Computed values

Task: estimate the strained cells' levels (r²SCAN, without spin-orbit coupling) result for Li2CdGeTe4 (I-42m).
Answer: holes' deformation potential 1.3 eV

Task: estimate the r2SCAN result for rhombohedral SrBe3O4 (R3, rhombohedral).
Answer: volume 10 Å³ per atom
Experimentally, SrBe3O4 (P-62c) has a volume of 10.21 Å³/atom (diffraction).

Q: What does r2SCAN give for hexagonal BaHgGe (P-6m2, hexagonal)?
A: The formation energy is -0.6 eV per atom.

Q: What does r2SCAN give for rhombohedral La2MgZrO6 (R-3, rhombohedral) (remark: without LO-TO splitting)?
A: The highest zone-center phonon frequency is 704 cm⁻¹.

Q: What does rev-vdW-DF2 give for trigonal Hf2BiH2 (P-3m1, trigonal)?
A: The net magnetic moment is 0.0 μB per atom.

Task: estimate the r2SCAN result for hexagonal Zr6CuBi2 (P-62m, hexagonal).
Answer: volume 22 Å³ per atom

Task: estimate the HSE06 result for WO2Br2 (Cc).
Answer: calculated least direct gap 2.01 eV

Task: estimate the PBEsol result for tetragonal Zr2Nb5Zn (P4/mmm, tetragonal).
Answer: resistivity at 300 K of a square wire 8 nm wide 35.2 μΩ cm